First-principles data

crystal & symmetry & system & method & result & experiment \\
\hline
AlGaAsP & Pmm2 & +2.4% biaxial strain in the (010) plane & PET-OMAD-S (machine-learned potential) & elastic strain energy 11.16 meV/atom; direction-averaged in-plane stress σip (positive for tension) 3.424 GPa & - \\
Ge2SSe & P1 & - & DFT-LDA & atomic volume 20.5 Å3/atom & - \\
Cd6S2Se3Te & P31m & +1.2% uniaxial strain along [0001] & Stillinger-Weber (force field) & elastic strain energy 1.097 meV/atom; uniaxial stress (+ tensile, − compressive) 1.062 GPa & - \\
Ba2LaTaO6 (barium lanthanum tantalum oxide) & P4/mmm & - & TPSS & ΔHf -2.89 eV/atom & - \\
palladium monoselenide & P63/mmc & - & DFT (PBE) & atomic volume 18.8 Å3/atom & PdSe (P42/mbc): volume = 19.50 Å³/atom (153 K, diffraction) \\
indium(II) selenide & - & nanosheet, +1.5% biaxial strain in its plane & TPSS & conduction-band effective mass 0.18 m0 & - \\
VZr3N4 (vanadium zirconium nitride) & Cmmm & - & DFT (PBE) & mean density of states in a window of roughly ±0.2 eV centred on EF 0.387 states/eV per atom; DOS spin polarization near EF 11.15 %; maximum spin magnetic moment on a single atom 1.523 μB & - \\
cubic niobium(IV) carbide & - & - & SevenNet-0 (machine-learned potential) & isotropic shear modulus μ (Hill approximation) 135.8 GPa; E_VRH 353.2 GPa; elastic tensor component C11 591.2 GPa; elastic tensor component C12 147.6 GPa; elastic tensor component C44 96.62 GPa; Voigt-Reuss-Hill Poisson ratio ν_VRH 0.301 & shear modulus = 167 GPa (average shear modulus), Young's modulus = 580 GPa, C11 = 620 GPa (rock salt, single crystal), C12 = 200 GPa (rock salt, single crystal), C44 = 150 GPa (rock salt, single crystal), Poisson's ratio = 0.22 (experiment of Brown et al. 1966) \\
Y2ScGaN4 (yttrium scandium gallium nitride) & P2/m & on the lattice of Y2ScInN4 & PET-OMAD-S+D3(BJ) (machine-learned potential) & lowest Γ-point phonon frequency excluding acoustic modes (imaginary reported as negative) -70.08 1/cm & - \\
AlIn2GaO6 & R3 & - & MACE-MPA-0+D3(BJ) (machine-learned potential) & elastic tensor component C44 79.00 GPa; Voigt-Reuss-Hill Poisson ratio ν_VRH 0.307; longitudinal wave velocity of the polycrystalline aggregate 6.846 km s⁻¹; polycrystalline transverse sound velocity 3.611 km s⁻¹; Debye temperature (elastic) 541.0 K & - \\
Co2PtSi6 (cobalt platinum silicide) & P-3m1 & - & DFT (PBEsol) & atomic volume 13.6 Å3/atom & - \\
AlB2N3 & P63/mmc & at 1.5 GPa & PBE0@PBE & computed minimum vertical band gap 4.361 eV & - \\